Compound & Space group & System & experiment & Method & Remark & Result \\
\hline
Pt2SSe2Te & #8 & - & - & DFT-PBE & doubtful: it includes the strain energy of another functional's geometry & energy of formation -0.3 eV/atom \\
germanium(IV) selenide (110) & #122 & 12.8 Å film & bulk GeSe2 (P21/c): band gap = 2.5 eV (crystalline) & DFT-HSE06 & - & computed smallest direct gap 2.394 eV \\
anatase-type SnO2 & I41/amd & - & SnO2 (P42/mnm): volume = 11.91 Å³/atom (diffraction) & DFT-r2SCAN & - & volume 14 Å³/atom \\
TiNbSi4 & Amm2 & (010) surface, 5.3 Å film & - & DFT-PBEsol & - & work function 4.4 eV \\
MgO & Fm-3m & (001) surface, 17.0 Å film & MgO (Fm-3m): electron affinity = 1 eV & HSE06@PBE & - & electron affinity 1.4 eV \\
beta-RuP4 & P-1 & (001) surface, 11.6 Å film & - & DFT-r2SCAN & - & ionization energy 5.1 eV \\
NbSe3TeW & #156 & neutral selenium vacancy (site 2 of 3), 24-atom cell, from the pure elements & - & DFT-r2SCAN & doubtful: it includes the strain energy of another functional's geometry & defect formation energy 2.4 eV \\
SrNi2Ge2 & I4/mmm & (101) surface, 11.5 Å film & - & DFT (LDA) & - & density of states within about 0.2 eV of the Fermi level 0.662 states/eV per atom \\